Simulation summary

Compound	Symmetry	Case	Method	Remark	Result	measured
Ti2S3Te	P3m1	-	PBE+D3(BJ)	-	unit-cell edge length a 3.364 Å; length of lattice vector c 12.23 Å; ρ 4.427 g cm⁻³; avg. NN distance r_NN 2.481 Å; shortest S–neighbor distance in the first coordination shell 2.370 Å; d_max from S to its first coordination shell 2.454 Å	-
WReS₄	-	free-standing 2D crystal, uniaxial strain ε_yy = -1%, y in-plane and ⊥ shortest lattice vector	LDA	-	unit-cell edge length a 3.074 Å; b-axis length 5.359 Å; avg. NN distance r_NN 2.365 Å; out-of-plane distance between the outermost atoms 3.286 Å; shortest S–neighbor distance in the first coordination shell 2.347 Å; d_max from S to its first coordination shell 2.415 Å	-
InGa2AlP4	Amm2	-1% biaxial strain in the (100) plane	PBEsol	-	unit-cell edge length a 3.951 Å; b-axis length 7.770 Å; length of lattice vector c 11.03 Å; ρ 3.974 g cm⁻³; avg. NN distance r_NN 2.366 Å; shortest Al–neighbor distance in the first coordination shell 2.362 Å	-
TiMoTe₄	#187	-	rVV10	-	unit-cell edge length a 3.699 Å; length of lattice vector c 13.96 Å; ρ 6.567 g cm⁻³; avg. NN distance r_NN 2.795 Å; shortest Te–neighbor distance in the first coordination shell 2.788 Å; d_max from Te to its first coordination shell 2.802 Å	-
MgZn	#194	+1.2% [0001] uniaxial strain	PBE	-	unit-cell edge length a 5.283 Å; length of lattice vector c 9.091 Å; ρ 4.066 g cm⁻³; avg. NN distance r_NN 2.782 Å; shortest Zn–neighbor distance in the first coordination shell 2.569 Å; d_max from Zn to its first coordination shell 2.761 Å	-
Sr₂TiZrO₆	#123	pressurized to 2 GPa	PBEsol	-	unit-cell edge length a 5.633 Å; length of lattice vector c 4.018 Å; ρ 5.344 g cm⁻³; avg. NN distance r_NN 2.130 Å; shortest Sr–neighbor distance in the first coordination shell 2.816 Å; d_max from Sr to its first coordination shell 2.830 Å	-
LuScTa₂O₈	#3	biaxial ε_∥ = +1.6%, (001) plane	PBE	-	unit-cell edge length a 4.998 Å; b-axis length 5.868 Å; length of lattice vector c 5.133 Å; ρ 7.833 g cm⁻³; avg. NN distance r_NN 1.980 Å; shortest O–neighbor distance in the first coordination shell 1.908 Å	-
MgZnO2	P-4m2	at 10 GPa	PBEsol	-	unit-cell edge length a 3.202 Å; length of lattice vector c 4.328 Å; ρ 4.555 g cm⁻³; avg. NN distance r_NN 1.928 Å; shortest O–neighbor distance in the first coordination shell 1.923 Å; d_max from O to its first coordination shell 1.941 Å	-
1T-HfS₂	#164	-	PBE+D3(BJ)	-	unit-cell edge length a 3.598 Å; length of lattice vector c 5.756 Å; ρ 6.243 g cm⁻³; avg. NN distance r_NN 2.536 Å	a = 3.635 Å (CdI2 type), density = 6.03 g/cm³
BaBiO₂Cl	#63	biaxial ε_∥ = +2%, (001) plane	LDA	-	unit-cell edge length a 5.898 Å; b-axis length 12.80 Å; length of lattice vector c 5.581 Å; ρ 6.521 g cm⁻³; avg. NN distance r_NN 2.478 Å; shortest O–neighbor distance in the first coordination shell 2.179 Å	BaBiO2Cl (Cmcm): a = 5.88, b = 12.945, c = 5.677 Å (single crystal, single-crystal X-ray diffraction, on the paper's own axes)
BiSbO₂Se₂	#65	-	PBE	-	unit-cell edge length a 7.453 Å; b-axis length 10.81 Å; length of lattice vector c 3.224 Å; ρ 6.657 g cm⁻³; avg. NN distance r_NN 2.369 Å	-
SnSiO₄	#14	pressurized to 8 GPa	PBEsol	-	unit-cell edge length a 5.202 Å; b-axis length 4.506 Å; length of lattice vector c 5.210 Å; ρ 6.130 g cm⁻³; avg. NN distance r_NN 1.807 Å; shortest Sn–neighbor distance in the first coordination shell 1.997 Å	-
Er₁₄CrSn₂As₁₂	#146	-	PBE	-	unit-cell edge length a 12.20 Å; length of lattice vector c 15.79 Å	-
CoAl	#12	non-spin-polarized	PBE	-	unit-cell edge length a 8.457 Å; b-axis length 3.845 Å; length of lattice vector c 4.953 Å; ρ 5.886 g cm⁻³; avg. NN distance r_NN 2.432 Å	CoAl (Pm-3m): density = 6.04 g/cm³ (given as specific gravity)
Si₄C₃Ge	#8	-1% [001] uniaxial strain	PBEsol	-	unit-cell edge length a 11.01 Å; b-axis length 3.181 Å; length of lattice vector c 5.739 Å; ρ 3.703 g cm⁻³; avg. NN distance r_NN 1.946 Å; shortest Si–neighbor distance in the first coordination shell 1.863 Å	-
MgIn₂GeO₆	#187	pressurized to 16 GPa	PBE	doubtful	unit-cell edge length a 3.377 Å	-